Computed values

With DFT (PBEsol), we obtain for Na₂Zn₂CSe (space group P4mm) (+2.4% uniaxial strain along [001]) a me* of 0.12 m₀. With DFT (PBEsol), we obtain for LiGaSiO₄ (space group C2/m) (at 8 GPa) a cell volume per atom of 9.0 Å³ per atom. In the lab, LiGaSiO4 (R3) at ambient pressure shows a volume of 11.64 Å³/atom (diffraction). Calculations on ZrTaCN (space group P4/mmm) (+0.8% uniaxial strain along [001]) with SevenNet-l3i5 (machine-learned potential) yield a cell volume per atom of 11.8 Å³ per atom. Calculations on CSi₃ (space group R3m) with GFN1-xTB (tight binding) yield a cell volume per atom of 16.3 Å³ per atom. With HSE06@PBE, we obtain for an atomically thin sheet of InGaTe₂ (indium gallium telluride) an E_vac − E_VBM of 5.75 eV. Calculations on TiCrO₄ (titanium chromium oxide) (space group Pmn2₁) (+2.25% shear strain between [010] and [001]) with DFT (r2SCAN) yield an average DOS within approximately ±0.4 eV of the Fermi level of 0.158 states/eV per atom, a spin polarization near the Fermi level of 100 % and a maximum site-projected spin moment of 1.758 μ_B. With GFN1-xTB (tight binding), we obtain for Ge₃C (space group R3m) a Debye temperature (elastic) of 297.3 K. Calculations on fcc indium with r2SCAN+rVV10 yield an average DOS within approximately ±0.2 eV of the Fermi level of 0.425 states/eV per atom, a ⟨vF⟩ of 15.39 10⁵ m/s, a C11 of 45.31 GPa, a C12 of 47.56 GPa and a C44 of 8.43 GPa. With revPBE, we obtain for MgZnO₂ (magnesium zinc oxide) (space group P3m1) a cell volume per atom of 12.6 Å³ per atom. With MACE-MPA-0 (machine-learned potential), we obtain for akimotoite (magnesium metasilicate) (-1.5% biaxial strain in the (0001) plane) an E_strain of 6.803 meV per atom and an avg. in-plane stress (+ = tension) of -8.221 GPa. With PBE0@PBE, we obtain for Na₂Pb₂Cl₃I₃ (space group P-4m2) a calculated electronic band gap of 3.43 eV. With DFT (r2SCAN), we obtain for Hf₃NbO₈ (hafnium niobium oxide) (space group Pmm2) (remark: doubtful: it includes the strain energy of another functional's geometry) an E_f of -3.43 eV atom⁻¹.